Ti2Si3C5 (P3m1, no. 156), uniaxial [0001] strain of -1% / GGA-PBEsol (remark: doubtful) / electron effective mass m*: 0.89 mₑ
tetragonal perovskite TiBaO3 / RPBE / volume per atom: 14.0 Å³ per atom [measured: volume = 12.85 Å³/atom (diffraction)]
InGa2AlO6 (R3), R3 order with 23% unlike pairs / GGA-PBEsol / energy relative to the R3 ordering with 54% unlike pairs: 3.216 meV per atom
monoclinic SnK2Br6, biaxially strained by -1% in the (001) plane / r2SCAN+rVV10 / electron effective mass m*: 0.62 mₑ
Ta2TiZrSi2 (Amm2, no. 38), at a pressure of 6 GPa / LDA / average DOS within approximately ±0.2 eV of the Fermi level: 0.839 states/eV per atom
NbGaC2 (P6_3mc, no. 186) / GGA-PBE / lowest zone-centre optic mode frequency (negative when imaginary): 71.71 cm^-1
NbTiSi2 (Cmmm, no. 65), (001) biaxial strain, ε∥ = +2.4%, ε⊥ = 0 / PBE+SOC / average DOS within approximately ±0.2 eV of the Fermi level: 0.534 states/eV per atom
Sn8CuAu (C222, no. 21), biaxially strained by -1.2% in the (100) plane / GGA-PBE / computed band gap Eg: 0.00 eV
In3PAs2 (Imm2, no. 44) / GGA-PBEsol / θD from the mean sound velocity: 253.8 K
ordered W0.5Mo0.5Te2 (Cm, no. 8), uniaxial [010] strain of +1.6% / rev-vdW-DF2 / energy relative to the unstrained structure: 2.221 meV per atom / uniaxial stress (tension positive): 1.734 GPa
ZrGeO4 (I41/a), +2.4% biaxial strain in the (110) plane, other dimensions held / HSE06@PBE / computed band gap Eg: 5.65 eV
hcp Ru (P6_3/mmc, no. 194), at a pressure of 8 GPa / GGA-PBEsol / relative change in volume ΔV/V0: -2.149 %